{"compound": "tetragonal GeSi7", "space_group": "P-4m2", "system": "+1.5% biaxial strain in the (001) plane", "method": "PET-OMat-S (machine-learned potential)", "V/N [Å³/atom]": 21.2}
{"compound": "cubic beryllium telluride", "space_group": "F-43m", "method": "vdW-DF3-opt2", "V/N [Å³/atom]": 22.1}
{"compound": "cubic TaNbCo6", "space_group": "Fm-3m", "system": "+2% biaxial strain in the (110) plane", "method": "PBEsol", "V/N [Å³/atom]": 11.9}
{"compound": "tetragonal dipotassium tellurate", "space_group": "I4/mmm", "lab value": "K2TeO4 (Pnma): volume = 18.52 Å³/atom (diffraction)", "method": "MACE-MPA-0 (machine-learned potential)", "V/N [Å³/atom]": 16.1}
{"compound": "trigonal Ba2SH2", "space_group": "P-3m1", "system": "at 3 GPa", "method": "r2SCAN", "V/N [Å³/atom]": 24.1}
{"compound": "rhombohedral HgIn4Sb4S", "space_group": "R3m", "method": "HSE12", "V/N [Å³/atom]": 33.2}
{"compound": "BClBrI", "space_group": "P21/m", "system": "at 3 GPa", "method": "HSE06+D3", "V/N [Å³/atom]": 26.9}
{"compound": "γ-TiCu", "system": "-1.5% biaxial strain in the (110) plane", "lab value": "unstrained TiCu (P4/nmm): volume = 14.22 Å³/atom (diffraction)", "method": "SevenNet-l3i5 (machine-learned potential)", "V/N [Å³/atom]": 14.2}
{"compound": "Sc4PAsBiSb", "space_group": "P2/m", "method": "HSE06", "V/N [Å³/atom]": 22.6}
{"compound": "orthorhombic SrYAgSe3", "space_group": "Cmcm", "method": "r2SCAN-L", "V/N [Å³/atom]": 25.7}
{"compound": "orthorhombic YNiAg", "space_group": "Cmcm", "method": "PBEsol", "V/N [Å³/atom]": 18.2}
{"compound": "Mg2Pt3Si", "space_group": "R-3m", "method": "r2SCAN", "V/N [Å³/atom]": 16.0}
{"compound": "Nb4InAlC2", "space_group": "P-6m2", "method": "r2SCAN", "V/N [Å³/atom]": 15.2}
{"compound": "A15 Ti3Au", "lab value": "volume = 16.54 Å³/atom (diffraction)", "method": "HSE06", "V/N [Å³/atom]": 16.4}
{"compound": "monoclinic Bi2Se2Te", "space_group": "C2/m", "lab value": "Bi2Se2Te (R-3m): volume = 29.43 Å³/atom (diffraction)", "method": "SevenNet-l3i5+D3(BJ) (machine-learned potential)", "V/N [Å³/atom]": 30.2}
{"compound": "rhombohedral Mg6HgO7", "space_group": "R-3m", "method": "PET-MAD-S 1.6 (machine-learned potential)", "V/N [Å³/atom]": 10.0}
{"compound": "hexagonal NaBaP", "space_group": "P-62m", "lab value": "volume = 28.37 Å³/atom (diffraction)", "method": "LDA", "V/N [Å³/atom]": 26.7}
{"compound": "tetragonal NiZnAl", "space_group": "P42/mmc", "method": "SevenNet-0 (machine-learned potential)", "V/N [Å³/atom]": 15.0}
{"compound": "trigonal K4SeSO6", "space_group": "P3m1", "method": "r2SCAN+D3(BJ)", "V/N [Å³/atom]": 18.0}
{"compound": "α-germanium monotelluride", "space_group": "R3m", "system": "at 2 GPa", "lab value": "GeTe (Fm-3m) at ambient pressure: volume = 26.81 Å³/atom (diffraction)", "method": "r2SCAN", "V/N [Å³/atom]": 26.4}
{"compound": "monoclinic Y2In2Se5S", "space_group": "Cm", "method": "LDA", "V/N [Å³/atom]": 26.6}
{"compound": "rhombohedral In2Al5Sb4As3", "space_group": "R3m", "system": "at 3 GPa", "method": "optB88-vdW", "V/N [Å³/atom]": 27.6}
{"compound": "cubic copper(I) nitride", "lab value": "volume = 13.87 Å³/atom (diffraction)", "method": "MACE-MPA-0 (machine-learned potential)", "V/N [Å³/atom]": 13.9}
{"compound": "monoclinic Ge4Sn2S4TeSe", "space_group": "Cm", "method": "r2SCAN", "remark": "doubtful: it relaxed to a cell whose proportions differ from the given one's by over 8%", "V/N [Å³/atom]": 24.5}
{"compound": "SrPbAlNbO6", "space_group": "F-43m", "method": "HSE06", "V/N [Å³/atom]": 11.9}
{"compound": "ScTiIrGa", "space_group": "P4mm", "method": "MACE-MPA-0 (machine-learned potential)", "V/N [Å³/atom]": 16.8}
{"compound": "ThCr2Si2-type SrCo2Si2", "space_group": "I4/mmm", "method": "PET-OMat-S (machine-learned potential)", "V/N [Å³/atom]": 16.7}
{"compound": "Al2CS", "space_group": "P-4m2", "method": "mBEEF", "V/N [Å³/atom]": 15.1}
{"compound": "tetragonal Hf3ZrGe4Sb4", "space_group": "I4mm", "system": "at 1 GPa", "method": "HISS", "V/N [Å³/atom]": 20.3}
{"compound": "tetragonal Sc4Ta4Sn3Ge", "space_group": "I4mm", "method": "HSE06", "V/N [Å³/atom]": 20.8}
{"compound": "tetragonal silver aluminium telluride", "space_group": "I-42d", "lab value": "volume = 29.31 Å³/atom (diffraction)", "method": "mBEEF", "V/N [Å³/atom]": 30.5}
{"compound": "tetragonal ZrTiNi2Ge4", "space_group": "P4mm", "system": "at 10 GPa", "method": "LDA", "V/N [Å³/atom]": 13.8}